First-principles data

| crystal | symmetry | case | measured | method | result |
|---|---|---|---|---|---|
| Ni2V2N | P4/mmm | - | - | DFT (r2SCAN) | formation energy from the elements -0.41 eV per atom |
| NiCdCuAl | F4̄3m, cubic | - | - | MACE-MPA-0 (machine-learned potential) | formation energy from the elements 0.04 eV per atom |
| Nb3Sb | Pm-3n | -3.6% biaxial strain in the (001) plane | - | CHGNet 0.3.0 (machine-learned potential) | minimum optical phonon frequency ω_min at the Γ point (imaginary modes negative) 75.44 cm^-1 |
| W₂V₅N₇ | P6̄m2, hexagonal | - | - | DFT (r2SCAN) | mean density of states in a window of roughly ±0.4 eV centred on EF 0.337 states/eV per atom |
| ScGe₂SbTe₅ | P3m1, trigonal | - | - | r²SCAN+rVV10 | average electron effective mass 0.22 mₑ |
| Ca2Y2CAs2 | P-6m2 | +4.5% shear strain between [0001] and [1-100] | - | DFT (PBEsol) | strain energy Es 4.628 meV/atom; tangential stress 1.295 GPa |
| V₆SiAs | Pm3̄, cubic | - | - | revPBE | mean density of states in a window of roughly ±0.2 eV centred on EF 1.050 states/eV per atom |
| wurtzite aluminum antimonide | - | - | - | DFT (PBEsol) | minimum optical phonon frequency ω_min at the Γ point (imaginary modes negative) 43.99 cm^-1 |
| cubic BaSnO3 | Pm-3m | started as P4mm | bulk modulus = 178 GPa (cubic perovskite, powder, high-pressure x-ray diffraction) | rigid-ion Morse (force field) | bulk modulus 154 GPa |
| Bi₂S₃ (bismuth sulfide) | - | ultrathin sheet | - | SCAN | mh* (harmonic average over directions) 1.350 mₑ |
| 3C-gallium phosphide | - | -1% uniaxial strain along [110] | unstrained GaP (zincblende, F-43m): band gap = 2.3 eV (300 K) | DFT (r2SCAN) | calculated band gap 1.76 eV |
| MnCo | P4/mmm | -1% biaxial strain in the (110) plane | - | WC | total magnetic moment per atom 0.38 μ_B/atom |